* TiCrN2 (P4/mmm), +1.2% biaxial strain in the (110) plane: DFT (PBEsol) volume 9.1 Å³ per atom
* scandium tantalate (P-4m2, #115): DFT (PBEsol) calculated band gap 2.50 eV
* galena (PbS) (Fm-3m), +1.2% uniaxial strain along [001]: revPBE (remark: doubtful: the differences between the cells may be largely numerical noise or rounding) lowest optical phonon at the zone centre (negative if imaginary) -35.47 cm⁻¹
* CsPbCl2Br (P4/mmm), +1.2% biaxial strain in the (100) plane: PET-OMAD-S+D3(BJ) (machine-learned potential) volume 36.5 Å³ per atom
* nickel (Fm-3m, #225): r2SCAN meta-GGA volume 10.5 Å³ per atom [experiment: volume = 10.94 Å³/atom (diffraction)]
* cristobalite-type boron arsenate, -0.75% (110) biaxial strain: HSE06@PBE calculated smallest direct gap 6.877 eV
* MoRuTaW (F-43m, #216): DFT (PBE) volume 16.0 Å³ per atom
* Al4AsP2Sb (Cm, #8): DFT-LDA hole mass (harmonic mean over directions) 0.259 m_e
* rhombohedral bismuth ferrite (R3c, #161): LDA+U mean electron effective mass 3.34 electron masses
* As3Ga2In (I-4m2, #119): DFT (PBEsol) (remark: doubtful) shear modulus (Hill average) 33.40 GPa, Young's modulus (Hill average) 84.65 GPa, elastic constant C11 110.0 GPa, elastic constant C12 28.04 GPa, elastic constant C13 44.10 GPa, elastic constant C33 93.31 GPa
* scheelite hafnium germanate, +1.5% [110] uniaxial strain: HSE06@PBE calculated band gap 5.84 eV
* CdTiH3F3 (Pmmm), +2.4% uniaxial strain along [010], other dimensions held: revPBE density of states within about 0.2 eV of the Fermi level 0.133 states/eV per atom, spin polarisation near the Fermi level 74.50 %, largest spin moment on one atom 0.373 μB
* EuMnO2 (R-3m, #166): DFT (PBE) (remark: not the ground state; doubtful) density of states within about 0.2 eV of the Fermi level 0.903 states/eV per atom, spin polarisation near the Fermi level 63.88 %
* Au3CuPd (P3m1, #156): r2SCAN meta-GGA calculated band gap 0.00 eV
* NbS2Te2W (P3m1, #156), +0.5% [1-100] uniaxial strain: DFT-LDA density of states within about 0.2 eV of the Fermi level 0.647 states/eV per atom
* Pb3Se4Zn (R-3m, #166), lattice parameters set to Pb3ZnS4 values: DFT (PBE) mean distance to the nearest neighbour 2.857 Å, mean distance from the Se site to its 6 nearest neighbours 2.899 Å
* AuEu2Pt (Fm-3m, #225), +2.4% biaxial strain in (001), no Poisson relaxation: DFT (PBEsol) mean distance to the nearest neighbour 3.146 Å, shortest distance from Au to its first shell of neighbours 3.146 Å, longest distance from Au to its first shell of neighbours 3.146 Å
* lithium metaarsenite (P4mm, #99): DFT (PBE) calculated smallest direct gap 1.665 eV
* sulfur (P3221, #154), +3% [1-100] uniaxial strain: PBE+D3(BJ) (remark: doubtful) lattice constant a 4.360 Å
* AlN2Sc (P4/mmm, #123): GW (G0W0 from LDA) calculated band gap 1.81 eV
* AlAs4B3 (Amm2, #38): DFT-LDA (remark: doubtful: the gap is so narrow that the bands may be inverted) mean electron effective mass 0.26 electron masses
* PbSeSnTe (P4/mmm, #123), +1.2% (001) biaxial strain: DFT (PBE) energy relative to the unstrained cell 2.934 meV/atom, mean in-plane stress, positive in tension 1.299 GPa
* MoW (Cmmm, #65), shear strain of +4.5% between the [100] and [001] directions: EAM (force field) energy relative to the unstrained cell 13.41 meV/atom, shear stress 6.054 GPa
* CsFe2Se3 (Cmcm): DFT (PBE) (remark: not the ground state) spin polarisation near the Fermi level 29.41 %, largest spin moment on one atom 2.605 μB [experiment: ordered moment = 1.705 μB (single crystal, for Fe, 4 K, single-crystal neutron diffraction)]
* GeO4Si (P2/c, #13): r2SCAN meta-GGA mean electron effective mass 0.32 electron masses
* wurtzite aluminum arsenide (P63mc, #186): DFT (PBEsol) (remark: without LO-TO splitting) highest zone-center phonon frequency 357 cm⁻¹ [experiment: AlAs (zinc blende, F-43m): highest zone-centre phonon = 363 cm⁻¹ (Raman)]
* MoS4W, atomically thin sheet, uniaxial ΔL/L0 = +3% along the in-plane direction orthogonal to a shortest lattice vector: DFT (PBEsol) ionization potential 5.84 eV
* MnZrO3 (R-3): rigid-ion Morse (force field) volume 12.7 Å³ per atom
* 2H-silver nickelate (P63/mmc, #194), lattice parameters set to AuNiO2 values: DFT (PBE) density of states within about 0.2 eV of the Fermi level 0.522 states/eV per atom, spin polarisation near the Fermi level 72.66 %, largest spin moment on one atom 0.722 μB [experiment: unstrained AgNiO2 (2H hexagonal, charge-ordered sqrt3 x sqrt3 cell, P6322): ordered moment = 1.522 μB (for Ni, 4 K, neutron powder diffraction)]
* Al2SSe (P3m1, #156), +0.8% (0001) biaxial strain: GW (G0W0 from PBE) calculated band gap 2.17 eV
* zinc-blende SiGe (F-43m): GW (G0W0 from PBEsol) calculated band gap 0.97 eV [experiment: Si0.5Ge0.5 (alloy, amorphous): optical gap = 1.43 eV (film, hydrogenated a-Si,Ge:H, about 50 at.% Ge, magnetron sputtered, Tauc plot)]
* BiCl6NaRb2 (P4/mmm, #123): DFT (PBE) mean electron effective mass 0.25 electron masses